Calculated properties

At the HSE06@PBE level, the neutral O vacancy (V_O) (site 2 of 3) in MgZn2O3 in P21 (supercell size: 24 atoms) shows a calculated widest DOS gap near the Fermi level E_F of 2.468 eV and a calculated E_gap (HOMO-LUMO) of 2.468 eV. In the lab, MgZn2O3 (alloy, P63mc) shows a band gap of 3.99 eV (film, optical transmission).
At the mBJ level, Cd2Zn2S3Se in Pm shows a calculated widest DOS gap near the Fermi level E_F of 2.345 eV and a calculated E_gap (HOMO-LUMO) of 2.345 eV.
According to r2SCAN, Sn3N4 in P31c has a calculated widest DOS gap near the Fermi level E_F of 0.712 eV and a calculated E_gap (HOMO-LUMO) of 0.712 eV. When Sn3N4 (Fd-3m) is measured, the band gap is 1.6 eV (powder, soft X-ray absorption and emission spectroscopy).
At the HSE06@PBE level, a P-on-O substitution (P_O) (site 2 of 3) in carbon dioxide in Ima2 (4.17% P-doped) shows a calculated widest DOS gap near the Fermi level E_F of 3.117 eV, a calculated E_gap (HOMO-LUMO) of 2.877 eV, a total spin magnetic moment of the cell of 1 μ_B and a highest spin moment of any atom of 0.354 μ_B.
At the PBE+D4 level, alpha-cristobalite SiO2 in P41212 shows a calculated widest DOS gap near the Fermi level E_F of 5.580 eV and a calculated E_gap (HOMO-LUMO) of 5.580 eV. In experiments on SiO2 (quartz, P3121), the band gap is 9.0 eV (approximate).
At the PBEsol level, the neutral Rb vacancy (V_Rb) (12-fold site) in Rb3TaO8 in I-42m (supercell size: 24 atoms) shows a calculated widest DOS gap near the Fermi level E_F of 3.101 eV and a calculated E_gap (HOMO-LUMO) of 0.000 eV.
According to HSE06@PBE, the neutral Ge vacancy (V_Ge) in GeSi2O6 in C2 (supercell size: 36 atoms) has a calculated widest DOS gap near the Fermi level E_F of 3.510 eV, a calculated E_gap (HOMO-LUMO) of 1.032 eV, a total spin magnetic moment of the cell of 4 μ_B and a highest spin moment of any atom of 0.536 μ_B.
At the HSE06 level, Bi substituting for Pb in rock-salt PbSe in Fm-3m (12.5% Bi) shows a calculated widest DOS gap near the Fermi level E_F of 0.450 eV and a calculated E_gap (HOMO-LUMO) of 0.000 eV. When undoped PbSe (Fm-3m) is measured, the band gap is 0.27 eV (approximate).
According to HSEsol, a C-on-N substitution (C_N) (site 3 of 4) in α-trigermanium tetranitride (on 1 of 16 sublattice sites) (remark: doubtful) has a calculated widest DOS gap near the Fermi level E_F of 2.146 eV, a total spin magnetic moment of the cell of 0.000 μ_B and a highest spin moment of any atom of 0.000 μ_B.
At the HSE06@PBE level, MgO in P42/mnm shows a calculated widest DOS gap near the Fermi level E_F of 5.051 eV and a calculated E_gap (HOMO-LUMO) of 5.051 eV. Experiment gives MgO (Fm-3m) a band gap of 7.67 eV (ground-state structure, not zinc-blende).
At the HSE06 level, GaAl5P6 in C222 shows a calculated widest DOS gap near the Fermi level E_F of 2.334 eV and a calculated E_gap (HOMO-LUMO) of 2.334 eV.
At the PBE+D3(BJ) level, a Sb-on-Te substitution (Sb_Te) in W3MoSe6Te2 in Pmm2 (on 1 of 4 sublattice sites) (remark: doubtful: the moment doesn't fit the electron count, so bands are partly filled on this k-mesh) shows a calculated widest DOS gap near the Fermi level E_F of 0.412 eV and a calculated E_gap (HOMO-LUMO) of 0.000 eV.